formula, symmetry, case, functional, remark, result, expt.
V2Co3Cu, Amm2, -, PET-OMat-S (machine-learned potential), -, lowest zone-centre optic mode frequency (negative when imaginary) 19.03 cm^-1, -
NpPd2Si2, I4/mmm, -, WC, not the ground state, net spin moment 0.75 Bohr magnetons per atom, -
Y2Ni3RhB4C2, C222, -, DFT (r2SCAN), -, formation enthalpy -0.64 eV per atom, -
HgAlSbSe, R3m, -, PET-OMat-S (machine-learned potential), -, elastic constant C44 19.49 GPa; Voigt-Reuss-Hill Poisson ratio ν_VRH 0.291; longitudinal sound speed in the polycrystalline material 3.436 km s⁻¹; transverse sound velocity vt of the polycrystalline aggregate 1.867 km s⁻¹; elastic Debye temperature θD 198.7 K, -
h-BN, P63/mmc, -, rev-vdW-DF2, -, average volume per atom 8.9 Å^3/atom, volume 9.04 Å³/atom (diffraction)
4H-Ge, -, shear strain of +3% between the [0001] and [11-20] directions, Tersoff (force field), -, lowest zone-centre optic mode frequency (negative when imaginary) 74.33 cm^-1, -
TaNbFe4, P-3m1, -, DFT (PBEsol), doubtful, electronic density of states near the Fermi level (within about 0.4 eV) 1.289 states/eV per atom; DOS spin polarization near EF 0.34 %; max. atomic spin moment ms 0.888 μB, -
Ti2CrIr2CuGa2, P-4m2, -, MS-PBEl, -, net spin moment 0.19 Bohr magnetons per atom, -